GaAl6N4As3 in #160 / r2SCAN meta-GGA / formation energy per atom: -0.63 eV per atom
C6H2B2Cl2O4 in #2 / r2SCAN+D3(BJ) / unit-cell parameter a: 4.371 Å / length of lattice vector b: 6.744 Å / length of lattice vector c: 7.474 Å / calculated density: 1.871 g/cc / mean distance to the closest neighbouring atom: 1.348 Å; vs measured: a = 4.411, b = 6.761, c = 7.515 Å (100 K, diffraction, on the paper's own axes)